Measurements on Mg2Sn (Fm-3m) find a highest zone-centre phonon of 221 cm⁻¹ (antifluorite, ceramic, 300 K, Raman spectroscopy). We ran DFT-LDA on antifluorite Mg2Sn [Fm-3m] (remark: without LO-TO splitting) and found that its ω_max(Γ) is 221 cm^-1.

We ran AM05 on RuPt [R-3m] and found that its calculated band gap is 0.00 eV.

We ran PBE+D3(BJ) on AlB7N8 [P-6m2, No. 187] (at a pressure of 1.5 GPa) and found that its average volume per atom is 9.5 Å3/atom.

We ran GGA-PBE on NdB6 [Pm-3m, No. 221] (remark: not the ground state) and found that its net magnetic moment μ is 0.51 Bohr magnetons per atom.

We ran PET-OMAD-S (machine-learned potential) on SrZrPd2Bi2 [R3m, No. 160] (under uniaxial strain of -0.5% in the [1-100] direction) and found that its average volume per atom is 24.7 Å3/atom.

We ran GGA-PBE on KCo2In9 [P6/mmm] and found that its near-Fermi-level density of states (DOS, window half-width ≈ 0.4 eV) is 0.376 states/eV per atom.

When In3GaSe4 [P3m1] (+0.5% uniaxial strain along [0001]) is calculated with PBE+D3(BJ), the lowest optical-branch frequency at the BZ center (negative for an imaginary mode) is 18.43 cm^-1.

When Hg3S2Se [C2, No. 5] (biaxial ε_∥ = -1%, (001) plane) is calculated with PBE+D3, the calculated band gap is 0.88 eV.

When AgCu2AuSn2 [I4mm, No. 107] is calculated with GGA-PBE, the ΔH_f is -0.03 eV per atom.

When Li2TiWO6 [R3, No. 146] (at a pressure of 9 GPa) is calculated with GGA-PBEsol, the volumetric strain is -7.933 %.

We ran GGA-PBEsol on Ta6AlSiC4 [P-6m2, No. 187] and found that its calculated density is 12.78 g cm⁻³, its average distance from each atom to its closest neighbor is 2.279 angstrom, its unit-cell edge length a is 3.094 angstrom, its c lattice constant is 18.63 angstrom and its mean first-shell distance at the Ta site is 2.194 angstrom.

When a 2D form of ReSSe is calculated with revPBE (remark: doubtful), the vacuum work function is 4.09 eV.